How well do first-principles methods describe GdB12 (Fm-3m)?

### Lattice constant a
| source | value | notes |
|---|---|---|
| expt. | 7.524 Å | - |
| GGA-PBEsol | 7.474 Å | calculated |

### Density
| source | value | notes |
|---|---|---|
| expt. | 4.475 g/cm³ | cubic |
| GGA-PBE | 4.5 g/cm³ | calculated |
| r2SCAN meta-GGA | 4.5 g/cm³ | calculated |
| GGA-PBEsol | 4.566 g/cm³ | calculated |